SCAN+rVV10 predicts that ZrNbAl₂Ga₂ (space group Imm2, No. 44) has a ΔHf of -0.5 eV atom⁻¹.
PET-OMat-S (machine-learned potential) predicts that RuPd₂NiGe₂ (space group P4̄m2, No. 115) (remark: without LO-TO splitting) has a maximum zone-center phonon frequency (no LO-TO splitting) of 274 cm-1.
PET-OMAD-S (machine-learned potential) predicts that K₂PbSSe (space group P2₁/m, No. 11) has a ΔHf of -0.9 eV atom⁻¹.
MS1 predicts that Sc2VZn (space group P4/mmm) (remark: not the ground state; doubtful: it includes the strain energy of another functional's geometry) has a ΔHf of 0.0 eV atom⁻¹.
r2SCAN gives KHClI (space group Pm, No. 6) a lowest ω_opt(Γ) (< 0 if imaginary) of 48.95 cm-1, a mean electronic dielectric constant ε∞ of 2.401 and a long-wavelength refractive index n∞ averaged over polarisation directions of 1.550.
r2SCAN predicts that AuAg (space group P3̄m1, No. 164) has a ΔHf of 0.0 eV atom⁻¹. When Ag0.5Au0.5 (alloy, Fm-3m) is measured, the formation enthalpy is -0.95 kcal/mol, or -0.0412 eV/atom (solid solution).
PBEsol predicts that B1 TiC (+1% uniaxial deformation along [111]) has a density of states N(E) averaged over approximately EF ± 0.2 eV of 0.150 states/eV per atom, an average Fermi velocity of 5.480 10⁵ m/s, an E_strain of 1.236 meV atom⁻¹ and a uniaxial stress (tension positive) of 4.130 GPa.
r2SCAN predicts that SrHfO3 (space group Imma) has a cell volume per atom of 14 Å3/atom.
HSE06 predicts that Ta₃Mo₅ (space group Im3̄m, No. 229) has a density of states N(E) averaged over approximately EF ± 0.2 eV of 0.418 states/eV per atom.
r2SCAN predicts that Ra4SbP3H4 (space group R3m) has an electron effective mass m* of 0.51 mₑ.
PBEsol predicts that Ta2HfW3 (space group Cmmm) has an incompressibility of 234 GPa.
HISS predicts that Al₃BN₂P₂ (space group P4̄m2, No. 115) (+2.4% isotropic strain within the (001) plane) has a lowest ω_opt(Γ) (< 0 if imaginary) of 198.9 cm-1.
PET-MAD-S 1.6 (machine-learned potential) predicts that ZnSe (-3% uniaxial deformation along [111]) has a cell volume per atom of 22 Å3/atom. In experiments on unstrained ZnSe (F-43m), the volume is 22.55 Å³/atom (diffraction).
HSE06 gives Cd2PdPtH8 (space group C2/m) a density of states N(E) averaged over approximately EF ± 0.4 eV of 0.046 states/eV per atom.
PBEsol gives ordered In₀.₅Ga₀.₅S (space group P2₁/m, No. 11) an incompressibility of 17 GPa.
PET-OMAD-S (machine-learned potential) predicts that ordered Hf₀.₅Zr₀.₅Pb₂ (space group P1̄, No. 2) has an isotropic shear modulus μ (Hill approximation) of 20.26 GPa, a Young's modulus E in the Hill approximation of 55.65 GPa, a frequency of the highest optical mode at Γ in the computed cell of 147.6 cm-1, an alloy formation enthalpy from the Cmcm parent compounds ZrPb₂ and HfPb₂ of -2.877 meV atom⁻¹, a ν (Hill average) of 0.373 and an aggregate compressional wave velocity VP of 2.855 km/s.